Computed values

At the PBEsol level, monoclinic ordered GaSb₀.₂₅As₀.₇₅ (space group Cm, no. 8) (uniaxial [001] strain of +3%) shows a volume of 24 Å³ per atom.
At the M05 level, orthorhombic Au₂CdSiSe₄ (space group Pmn2₁, no. 31) shows a calculated smallest direct gap of 2.974 eV and a median energy of the optical transitions of 6.383 eV.
According to HSE06, chalcopyrite CuGaTe₂ (space group I4̄2d, no. 122) (uniaxial [110] strain of -0.5%) has a calculated band gap of 1.3 eV. In experiments on unstrained CuGaTe2 (I-42d), the band gap is 1.2 eV.
According to r2SCAN, monoclinic IrInS₄ (space group P2/m, no. 10) has a mean distance from the In site to its 4 nearest neighbours of 2.570 Å.
According to vdW-DF-cx, C15b MgCu₄Sn has a density of states within about 0.2 eV of the Fermi level of 0.144 states/eV per atom.
At the MACE-MPA-0 (machine-learned potential) level, tetragonal NiSnN₂ (space group I4̄2d, no. 122) shows an elastic constant C44 of 37.11 GPa, a Poisson's ratio (Hill average) of 0.397, a longitudinal speed of sound in a polycrystal of 4.596 km/s, a transverse speed of sound in a polycrystal of 1.897 km/s and an elastic Debye temperature of 274.1 K.
At the GW (G0W0@r2SCAN) level, diaboleite (H₄Pb₂CuO₄Cl₂) shows a calculated band gap of 3.2 eV.
According to SevenNet-l3i5 (machine-learned potential), Ni3C (space group P6322) has an energy of formation of 0.0 eV per atom. As measured, Ni3C (R-3c) has a formation enthalpy of 9 kcal/mol, or 0.0976 eV/atom (298 K).
According to optPBE-vdW, hexagonal La₁₂NiAuIn₄ (space group P6̄2m, no. 189) has a calculated band gap of 0.0 eV.
According to r2SCAN, orthorhombic AgAu₄InSn₂ (space group Pmm2, no. 25) (remark: doubtful: it relaxed to a cell whose proportions differ from the given one's by over 8%) has a volume of 21 Å³ per atom.
According to rVV10, monoclinic C₆N₄ (space group P2₁/c, no. 14) has an energy of formation of 0.5 eV per atom.
At the MS-B86bl level, hexagonal KBaAs (space group P6̄2m, no. 189) shows a calculated band gap of 0.9 eV.
At the r2SCAN level, CdIn4P4S (space group R3m) (+2% biaxial strain in the (0001) plane) shows a hole mass (harmonic mean over directions) of 0.247 m_e, an energy relative to the unstrained cell of 8.343 meV/atom and a mean in-plane stress, positive in tension of 2.601 GPa.
According to LDA, monoclinic TaNbO₅ (space group Pm, no. 6) ((001) in-plane biaxial strain of +2.4%) has an energy relative to the unstrained cell of 23.29 meV/atom and a mean in-plane stress, positive in tension of 11.26 GPa.
At the r2SCAN level, BaPdO3 (space group P63mc) (remark: doubtful) shows a hole mass (harmonic mean over directions) of 3.203 m_e.
According to EAM (force field), monoclinic Co₂NiCu (space group P2₁/m, no. 11) (uniaxial [100] strain of +1.5%) has an energy relative to the unstrained cell of 1.420 meV/atom and a uniaxial stress, positive in tension of 2.674 GPa.